SCAN gives MnFeB$_{2}$ (space group Amm2, #38) a magnetic moment per atom of 1.10 μB/atom. Measurements on MnFeB2 (alloy, Pnma) find a saturation moment per atom of 0.6816 μB (magnetometry). DFT (PBEsol) predicts that SnSi$_{5}$ (space group Imm2, #44) has a S-wave velocity of the polycrystalline material of 3.991 km s⁻¹ and a Debye temperature from elastic constants of 469.7 K. HISS gives Co$_{2}$AlSi (space group Fm$\bar{3}$m, #225) a softest optical mode frequency at q = 0 (negative if unstable) of 270.2 cm-1. hybrid DFT (HSE06) gives TiW (space group P2$_{1}$/m, #11) a calculated VBM–CBM gap of 0.00 eV. hybrid DFT (HSE06) predicts that CrPd$_{4}$ (space group I4/m, #87) (remark: not the ground state) has an atomic volume of 15.0 A^3/atom. optB88-vdW predicts that Rb$_{2}$LuGaCl$_{6}$ (space group R$\bar{3}$, #148) has a ΔH$_{f}$ of -2.17 eV atom⁻¹. r2SCAN+D4 predicts that InSbSe3 (space group Cmc21) (+3% uniaxial strain along [100]) has an atomic volume of 27.0 A^3/atom. DFT (r2SCAN) gives Rb$_{2}$MgCdAs$_{2}$ (space group P$\bar{4}$m2, #115) an atomic volume of 29.1 A^3/atom. MGGAC gives Co$_{2}$PdSn$_{4}$ (space group R$\bar{3}$m, #166) (ε$_{biax}$ = +2.25% in the (0001) plane, all other strains zero) a calculated VBM–CBM gap of 0.00 eV. rVV10 predicts that monoclinic GaTe (space group C2/m) (+4.5% uniaxial strain along [010], other dimensions held) has a softest optical mode frequency at q = 0 (negative if unstable) of 38.10 cm-1. WC predicts that rock-salt indium monotelluride (-2% uniaxial strain parallel to [111]) has a DOS within ~0.2 eV of E$_{F}$ of 0.483 states/eV per atom and an avg. Fermi velocity v$_{F}$ of 9.668 10⁵ m/s. DFT (r2SCAN) predicts that Sn3PbS3Se (space group Cm) has a bulk elastic modulus of 34 GPa. DFT (r2SCAN) predicts that Cs2Rb4OTe2 (space group C2/m) has a max. Γ phonon freq. (computed cell) of 252.9 cm-1 and an E$_{mix}$ (ref. Cs$_{6}$OTe$_{2}$ and Rb$_{6}$OTe$_{2}$, both P$\bar{3}$m1) of 5.575 meV atom⁻¹. DFT (PBEsol) predicts that quaternary Heusler CrFeCoGe has a softest optical mode frequency at q = 0 (negative if unstable) of 231.5 cm-1. DFT (PBEsol) predicts that MgZnO2 (space group Pmmn) (at 4 GPa) has a calculated direct band gap of 2.983 eV. When MgZnO2 (alloy, P63mc) is measured, the band gap is 4.5 eV (film). DFT (PBEsol) predicts that NaLiAg$_{2}$HfS$_{4}$ (space group P$\bar{4}$2m, #111) has a softest optical mode frequency at q = 0 (negative if unstable) of 43.05 cm-1, a one-third of the trace of the high-frequency dielectric tensor of 4.542, a polarization-averaged long-wavelength refractive index of 2.131 and an extraordinary minus ordinary refractive index of -0.220.